First-principles data

Calculations on the (11-20) facet of ordered In0.5Ga0.5Bi (space group P3m1, No. 156) (4.6 Å thick film) with DFT-PBEsol yield a computed energy gap of 1.08 eV.

With HSE06@PBE, we obtain for the (11-20) facet of B3P2Sb (space group P3m1, No. 156) (8.5 Å thick film) a computed energy gap of 0.81 eV.

Calculations on the (100) facet of MoCrO4 (space group Cmmm, No. 65) (6.5 Å thick film) with DFT-PBE (remark: not the ground state) yield a computed energy gap of 0.00 eV.

With DFT-r2SCAN, we obtain for ordered Cs0.75Rb1.25O (space group Cm, No. 8) (remark: doubtful: it relaxed to a cell whose proportions differ from the given one's by over 8%) a computed energy gap of 1.07 eV.

With DFT-HSE06, we obtain for ordered MgZnSi0.5Ge0.5O4 (space group Imm2, No. 44) a computed energy gap of 4.44 eV.

Calculations on Ca2CdC3N6 (space group C2/m, No. 12) with rev-vdW-DF2 yield a computed energy gap of 2.81 eV.

In experiments on CrBr3 (R-3), the optical gap is 1.48 eV (1.6 K, photoluminescence). Calculations on CrBr3 (space group R-3) with r2SCAN+rVV10 yield a computed energy gap of 1.94 eV.

With revPBE, we obtain for CoCu2 (space group P-3m1, No. 164) a computed energy gap of 0.00 eV.